Calculated properties

We ran SCAN on TaVS5 (Pm, No. 6) and found that its density of states within about 0.2 eV of the Fermi level is 0.402 states/eV per atom.
Experimentally, GeO2 (P42/mnm) has a volume of 9.20 Å³/atom (diffraction). When β-quartz GeO2 (P6222, No. 180) is calculated with PET-MAD-S 1.6+D3(BJ) (machine-learned potential), the volume is 16.3 Å³/atom.
When P (Cmce) is measured, the band gap is 0.3 eV (orthorhombic layered black phosphorus, electrical measurements). We ran r2SCAN+D3(BJ) on P (Cmce, No. 64) and found that its theoretical band gap is 0.00 eV.
When YInAlN3 (C2/m) (on the lattice of ScInAlN3) is calculated with GGA-PBEsol, the static permittivity is 25.2.
When In2GaAlS6 (P-6m2) (at 2 GPa) is calculated with GGA-PBEsol, the lattice constant a is 3.931 Å, the lattice constant c is 15.16 Å, the density is 4.247 g/cm³, the mean distance to the nearest neighbour is 2.414 Å, the shortest distance from In to its first shell of neighbours is 2.632 Å and the longest distance from In to its first shell of neighbours is 2.638 Å.
We ran GGA-PBE on CrNiTi2O6 (R3, No. 146) (remark: not the ground state) and found that its volume is 10.2 Å³/atom.
In the lab, unstrained NiFe (P4/mmm) shows a volume of 11.49 Å³/atom (diffraction). We ran GGA-PBEsol on tetrataenite (NiFe) ((001) plane strained biaxially by -4.5%) and found that its volume is 10.2 Å³/atom.
Experiment gives GaAlO3 (alloy, R-3c) a band gap of 6.45 eV (film, XPS energy-loss onset). We ran GW (G0W0@PBE) on GaAlO3 (R32) (at 2.5 GPa) and found that its theoretical smallest direct gap is 6.189 eV.
We ran vdW-DF-C09 on SnMgTiTe4 (R3m, No. 160) and found that its density of states within about 0.2 eV of the Fermi level is 0.493 states/eV per atom, its spin polarisation near the Fermi level is 55.04 % and its largest spin moment on one atom is 0.361 μB.
When Mg2CdPb (F-43m, No. 216) is calculated with GGA-PBE (remark: doubtful), the mean Fermi velocity is 8.501 10⁵ m/s.
When WReS4 (P-6m2, No. 187) is calculated with vdW-DF-cx, the density of states within about 0.2 eV of the Fermi level is 0.590 states/eV per atom.
We ran MACE-MPA-0 (machine-learned potential) on Heusler MnNi2Sn (Fm-3m, No. 225) (+2% axial strain along [110] at fixed cross-section) and found that its energy relative to the unstrained cell is 3.997 meV/atom and its uniaxial stress, positive in tension is 4.462 GPa.
We ran PBE+D3(BJ) on HgCdSeTe (Pmm2, No. 25) and found that its volume is 31.7 Å³/atom.
When CuPbO2 (P4mm, No. 99) is calculated with r2SCAN+rVV10 (remark: doubtful), the density of states within about 0.2 eV of the Fermi level is 0.221 states/eV per atom.
As measured, unstrained Sr2FeTaO6 (P21/c) has a volume of 12.57 Å³/atom (diffraction). When Sr2FeTaO6 (P4/mmm, No. 123) (uniaxial strain ε = +1.5% along [100]) is calculated with r²SCAN, the volume is 12.8 Å³/atom.
When Pb2ZrTiO6 (Amm2) (-1% uniaxial strain along [100]) is calculated with GGA-PBEsol, the energy relative to the unstrained cell is 0.660 meV/atom and the uniaxial stress, positive in tension is -1.537 GPa.
We ran PET-OMat-S (machine-learned potential) on Fe5Pt3Ni2 (P4/mmm) and found that its energy of formation is -0.14 eV/atom.
We ran MACE-MPA-0 (machine-learned potential) on NiIn3 (Immm) and found that its lowest optical phonon at the zone centre (negative if imaginary) is 42.28 cm⁻¹.
When Ge2SbAlTe5 (P3m1, No. 156) (under 3 GPa pressure) is calculated with DFT-LDA, the volume is 25.4 Å³/atom.
When ordered PbS0.5Se0.5 (P4/mmm, No. 123) is calculated with GGA-PBE, the energy of formation is -0.55 eV/atom.
When ordered GaP0.4As0.6 (I-4m2, No. 119) (uniaxial strain ε = +1% along [100]) is calculated with GFN1-xTB (tight binding), the energy relative to the unstrained cell is 0.620 meV/atom and the uniaxial stress, positive in tension is 0.856 GPa.
When Ba2CdAs2 (Cmc21, No. 36) is calculated with r²SCAN (remark: doubtful: it includes the strain energy of another functional's geometry), the energy of formation is -1.16 eV/atom.
We ran SevenNet-0 (machine-learned potential) on W2MoN3 (Imm2, No. 44) ((001) plane strained biaxially by +1.2%) and found that its volume is 10.5 Å³/atom.
As measured, SrCl2 (Fm-3m) has a formation enthalpy of -828.4 kJ/mol, or -2.862 eV/atom (298 K). We ran GGA-PBE on fluorite-type SrCl2 and found that its energy of formation is -2.52 eV/atom.